DFT results

We ran r²SCAN+rVV10 on LiNO₂·H₂O (space group #14) (remark: without LO-TO splitting) and found that its top optical phonon is 3445 cm-1.

We ran r2SCAN on chalcopyrite BCuSe₂ (space group #122) (at T = 600 K) and found that its frequency below which heat is carried (50%) is 46 cm-1 and its frequency below which heat is carried (90%) is 153 cm-1.

We ran r2SCAN on NASICON-type sodium zirconium arsenate (remark: without LO-TO splitting) and found that its top optical phonon is 1011 cm-1.

We ran r2SCAN on potassium tetrafluoroargentate(II) (space group #64) (remark: has imaginary modes; without LO-TO splitting) and found that its top optical phonon is 418 cm-1.

When Ag2HgSiO4 (space group Fmm2) is calculated with r²SCAN + spin-orbit coupling (remark: The undoped crystal's own electrons and holes change the coefficient by 10 μV/K or more up to 10²⁰ per cm³ at 300 K, up to 10²¹ at 600 K and up to 10²¹ at 900 K, and the second set's often at heavier doping and lower temperature too. Those values, of which some even have their sign reversed, hang on the gap, and on giving electrons and holes the same relaxation time. r2SCAN usually makes a gap too narrow. HSE06 gives these bands a gap of 1.09 eV), the undoped Seebeck coefficient (c, 300 K) is -98 μV/K, the undoped Seebeck coefficient (c, 600 K) is -108 μV/K and the undoped Seebeck coefficient (c, 900 K) is -114 μV/K.

We ran r²SCAN+U on AuCr₃O₈ (space group #12) and found that its mean phonon frequency (Au) is 82 cm-1, its mean phonon frequency (Cr) is 394 cm-1 and its mean phonon frequency (O) is 447 cm-1.

When Ag₂MgSe₄Si (space group #121) is calculated with r²SCAN+rVV10, the vibrational free energy (50 K) is 29 meV/atom, the vibrational free energy (100 K) is 23 meV/atom, the vibrational free energy (200 K) is -2 meV/atom, the vibrational free energy (298 K) is -37 meV/atom, the vibrational free energy (600 K) is -188 meV/atom and the vibrational free energy (1000 K) is -448 meV/atom.

When electrons in Ge₃SeTe₂ (space group #164) is calculated with r²SCAN + spin-orbit coupling (remark: The undoped crystal's own electrons and holes change the coefficient by 10 μV/K or more up to 10¹⁸ per cm³ at 300 K, up to 10¹⁹ at 600 K and up to 10²⁰ at 900 K, and the second set's often at heavier doping and lower temperature too. Those values, of which some even have their sign reversed, hang on the gap, and on giving electrons and holes the same relaxation time. r2SCAN usually makes a gap too narrow. HSE06 gives these bands a gap of 0.29 eV), the highest power factor over relaxation time (with a coefficient of at least 100 microvolt per K, 300 K) is 53 ×10¹⁰ W/(m K² s).

We ran r2SCAN on RhZn (space group #221) and found that its superconducting temperature at other mu star (0.10) is 0.00 K and its superconducting temperature at other mu star (0.16) is 0.00 K.

Experimentally, RbPb2Br5 (I4/mcm) has an optical gap of 3.51 eV (tetragonal layered, powder, optical absorption spectroscopy). When RbPb2Br5 (space group I4/mcm) is calculated with r²SCAN+rVV10, the computed least direct gap is 3.48 eV and the computed band gap with spin-orbit coupling is 2.75 eV.

We ran r²SCAN+U on O₆SrW₂ (space group #12) (at T = 300 K) and found that its cubic forces at classical thermal displacements percent of harmonic is 15, its four phonon percent of heat carrying phonons scattering is 6 and its tunnelling percent of conductivity is 5.

When BeCdS₂ (space group #26) is calculated with r2SCAN, the highest phonon frequency is 610 cm-1, the highest longitudinal phonon frequency at gamma is 610 cm-1, the mean phonon frequency is 272 cm-1, the Debye temperature of the mean phonon frequency is 522 K, the widest phonon gap is 47 cm-1 and the zero point energy is 50.6 meV/atom.